When Ti9GeS16 in P-3m1, No. 164 is calculated with r²SCAN, the volume is 19.2 Å³ per atom. We ran HSE on ζ-V2O5 in C2/m and found that its energy of formation is -2.32 eV per atom. In experiments on V2O5 (orthorhombic, Pmmn), the formation enthalpy is -1551 kJ/mol (298 K). When the (11-20) facet of Ta2Ge3Si in P3_112, No. 151 is calculated with r²SCAN, the surface energy is 1.68 J/m². We ran r²SCAN on TiCoGe2 (titanium cobalt germanide) in Pbam, No. 55 and found that its density is 7.55 g/cm³, its energy above competing phases is 32 meV/atom, its cohesive energy is 4.69 eV/atom and its states at Fermi level is 0.56 per eV per atom. When ScNiGa2 in Cmcm is calculated with r²SCAN, the volume is 15.3 Å³ per atom. Measurements on it find a volume of 15.59 Å³/atom (diffraction). We ran r²SCAN on MoZr4C4N in P6_3/mmc, No. 194 and found that its density is 7.12 g/cm³, its energy above competing phases is 31 meV/atom, its cohesive energy is 7.38 eV/atom and its states at Fermi level is 0.18 per eV per atom. We ran r²SCAN on La3Bi2Ga3O12 (lanthanum bismuth gallium oxide) in Ia-3d, No. 230 and found that its volume is 14.6 Å³ per atom. When Al3S4Cl in C2, No. 5 is calculated with r²SCAN, the net moment is 0.00 μB per atom. When Mg2RuBr6 in P-31m is calculated with r²SCAN, the energy of formation is -1.23 eV per atom. When the (11-26) facet of TiZnSr2Ba2Sb2O12 in R-3, No. 148 (against: water) is calculated with HSE06, as a correction to r2SCAN+rVV10 (remark: about 1.1 eV less on a face of like energy), the ionisation energy by HSE06 is 6.94 eV and the electron affinity by HSE06 is 2.75 eV. We ran HSE on Y2MnIrO6 (yttrium manganese iridium oxide) in P2_1/c, No. 14 and found that its calculated least direct gap is 2.07 eV, its density is 7.68 g/cm³ and its energy above competing phases is 52 meV/atom. When Ta4Ir4Sr4Ba3KO24 in P-43m, No. 215 is calculated with r²SCAN, the volume is 12.9 Å³ per atom. When AcSr4AsSe4 in I4/m, No. 87 is calculated with r2SCAN+rVV10, the density is 5.17 g/cm³, the energy above competing phases is 32 meV/atom and the cohesive energy is 4.78 eV/atom. When TiSi2O6 in Ibam, No. 72 is calculated with HSE, the net moment is 0.00 μB per atom. We ran r2SCAN+U on CuRu2O6 in P-1 and found that its calculated band gap is 0.75 eV. We ran r²SCAN on the (312) facet of AlOs4TaTiSc in P4/mmm, No. 123 and found that its work function is 4.08 eV. When In2SeS in P3m1, No. 156 is calculated with r2SCAN+rVV10, the energy of formation is -0.52 eV per atom. We ran r²SCAN on the (100) facet of BaAuSi (barium gold silicide) in P2_13, No. 198 and found that its work function is 2.90 eV. We ran r²SCAN on W8TaGaSe3S15 in P-3m1, No. 164 and found that its bulk modulus is 36 GPa. When YAuGe (yttrium gold germanide) in P6_3mc, No. 186 is calculated with r²SCAN, the shear modulus is 49 GPa and the Young's modulus is 127 GPa. We ran r2SCAN+rVV10 on BiTa3Nb15Sb10Te31 in P3m1 and found that its bulk modulus is 102 GPa. When Al3Si11C10N4 in P-4m2, No. 115 is calculated with GGA-PBEsol, the volume is 10.3 Å³ per atom. We ran r²SCAN on Pd8S (palladium sulfide) in R-3m, No. 166 (remark: the magnetic order is undecided) and found that its largest atomic moment is 0.29 μB, its magnetisation is 0.10 T, its size of the spin polarisation at Fermi level is 17 % and its lead of parallel spins over the best other order is 2 meV per magnetic atom. When Y3OsC in Cmcm is calculated with GGA-PBEsol, the energy of formation is -0.16 eV per atom.